Computed values

Task: estimate the PBEsol+SOC result for ZnNiBaF₆ in P312.
Answer: total magnetic moment per atom 0.22 μB per atom

Q: What does SCAN give for FeLaSr₂O₆ in Fm3̄m (remark: not the ground state)?
A: The total magnetic moment per atom is 0.30 μB per atom.

Task: estimate the DFT (PBEsol) result for cubic Ni₄N (-2.4% biaxial strain parallel to (001)).
Answer: total magnetic moment per atom 0.25 μB per atom

Task: estimate the DFT-LDA result for ZrIrCoAl in F-43m (remark: doubtful: the smearing may have much effect on the result).
Answer: total magnetic moment per atom 0.15 μB per atom

Task: estimate the r2SCAN+SOC result for GaMn₂Cr in Fm3̄m (ε_biax = +2.4% in the (001) plane, all other strains zero) (remark: doubtful: the run may have ended in a false, metastable or unconverged electronic or spin state).
Answer: total magnetic moment per atom 2.86 μB per atom

Q: What does optB88-vdW give for Mo₃Ge₂Sn in P3m1?
A: The total magnetic moment per atom is 0.23 μB per atom.

Task: estimate the DFT (PBEsol) result for Ti₂Ba₃Se₆ in I4/mmm (remark: doubtful).
Answer: total magnetic moment per atom 0.05 μB per atom

In the lab, unstrained CoFeTiSi (F-43m) shows a saturation moment per atom of 0.3108 μB (magnetometry).
Q: What does MS-B86bl give for CoFeTiSi in F4̄3m (ε_biax = +1.5% in the (001) plane, all other strains zero)?
A: The total magnetic moment per atom is 0.25 μB per atom.

Task: estimate the HSE12s result for GaNiPt₂ in P4/mmm (remark: doubtful: the run may have ended in a false, metastable or unconverged electronic or spin state).
Answer: total magnetic moment per atom 0.43 μB per atom

Q: What does DFT (r2SCAN) give for NiS2 in Pa-3 (on the lattice of AgS2)?
A: The total magnetic moment per atom is 0.67 μB per atom.

Q: What does DFT (r2SCAN) give for AuAgCo₄Hf₂ in I4/mmm?
A: The total magnetic moment per atom is 0.23 μB per atom.

Task: estimate the optB88-vdW result for Mn₃HgS₂Te₂ in R3m (remark: not the ground state).
Answer: total magnetic moment per atom 1.85 μB per atom

Task: estimate the DFT (PBEsol) result for CrCuTe4 in P2/m.
Answer: total magnetic moment per atom 0.42 μB per atom

Q: What does optB88-vdW give for MnWO₄ in Cmmm?
A: The total magnetic moment per atom is 0.00 μB per atom.

Q: What does DFT (PBEsol) give for Al₃Os₂Mn in Cmmm?
A: The total magnetic moment per atom is 0.00 μB per atom.

Q: What does DFT (PBEsol) give for NiSr₂O₃ in Immm?
A: The total magnetic moment per atom is 0.03 μB per atom.

Task: estimate the BLYP result for B2 NiMn in Pm-3m (+3% uniaxial strain along [001]).
Answer: total magnetic moment per atom 2.19 μB per atom

Task: estimate the LDA (VWN) result for Pt₈Co in I4/mmm.
Answer: total magnetic moment per atom 0.43 μB per atom

Task: estimate the DFT (PBEsol) result for Mn₂BaP₂O in P4/mmm.
Answer: total magnetic moment per atom 0.00 μB per atom

Q: What does WC give for Bi₂CeLi₃ in P3̄m1 (-1.5% biaxial strain parallel to (101̄0))?
A: The total magnetic moment per atom is 0.16 μB per atom.

Q: What does DFT (PBEsol) give for SnMn₂S₄ in Cmmm (strained +1.5% in shear between [010] and [100])?
A: The total magnetic moment per atom is 0.00 μB per atom.

Q: What does AM05 give for Cu₃Ni₂Zn in P6/mmm (fixed MgNi₂Cu₃ cell)?
A: The total magnetic moment per atom is 0.00 μB per atom.

Q: What does DFT (PBEsol) give for RhNi₃Mn₂Sc₂ in Fmmm?
A: The total magnetic moment per atom is 1.05 μB per atom.

Task: estimate the DFT-LDA result for VCdInBr₆ in P312 (fixed InMnVBr₆ cell).
Answer: total magnetic moment per atom 0.22 μB per atom

Q: What does DD-PBE0 give for FrMnBr2Cl in Cmcm (remark: not the ground state)?
A: The total magnetic moment per atom is 1.00 μB per atom.

Q: What does hybrid DFT (HSE06) give for Pt₂PdMnO₆ in Cmmm (remark: not the ground state)?
A: The total magnetic moment per atom is 0.50 μB per atom.

Q: What does WC give for CrMnB₂ in Amm2?
A: The total magnetic moment per atom is 0.49 μB per atom.

Task: estimate the TASK result for RuLaBa₂O₆ in R3̄ (remark: not the ground state).
Answer: total magnetic moment per atom 0.30 μB per atom

Q: What does AM05 give for PtMnF₆ in R3̄ (uniaxial [112̄0] strain of +3%, laterally clamped)?
A: The total magnetic moment per atom is 0.00 μB per atom.

Task: estimate the HSE12 result for TaCrSrBaO₆ in F4̄3m (at 2 GPa) (remark: not the ground state).
Answer: total magnetic moment per atom 0.30 μB per atom

Q: What does HSE12s give for NiCo₃Rh₂ in C2/m?
A: The total magnetic moment per atom is 1.66 μB per atom.

Task: estimate the MVS result for NbFeF₆ in Fm3̄m (-1% biaxial strain parallel to (001)).
Answer: total magnetic moment per atom 0.38 μB per atom